crystal & symmetry & system & theory & remark & result & expt. \\
\hline
CsSrBrCl2 & P4mm, #99 & - & LAK & doubtful & reciprocal of the direction-averaged inverse hole effective mass 2.210 mₑ & - \\
ordered Ta0.5Nb0.5S2 & P-3m1, #164 & Br-on-S substitution (site 1 of 4), 4.17% Br & PBE+D3(BJ) & - & a-axis lattice constant 3.337 Å; lattice parameter c 23.16 Å; ⟨d⟩ from the doped site to its 3 NNs 2.734 Å; ΔV/V (per-atom volumes) 1.228 % & - \\
dhcp Co(0001) & - & 4.0 Å film & GGA-PBE & - & work function φ 5.03 eV & Co (hcp, P63/mmc): work function = 5.1 eV ((0001) face, 300 K, photoemission) \\
GaAl4As3Sb2 & Cm, #8 & - & r²SCAN & - & a-axis lattice constant 7.198 Å; unit-cell parameter b 4.156 Å; lattice parameter c 17.17 Å & - \\
chalcopyrite MgGeP2(110) & - & 6.2 Å film & GGA-PBE & - & ionization potential (IP) 5.29 eV & - \\
Mg2PtSi(10-10) & P63/mmc, #194 & 3.7 Å film & LDA & - & specific surface energy 1.45 J m⁻² & - \\
Sn5Si4C3 & Cm, #8 & - & MACE-MPA-0 (machine-learned potential) & - & ΔH_f 0.40 eV atom⁻¹ & - \\
NiCu2(110) & Fm-3m, #225 & 9.4 Å film & r²SCAN & - & specific surface energy 1.48 J m⁻² & - \\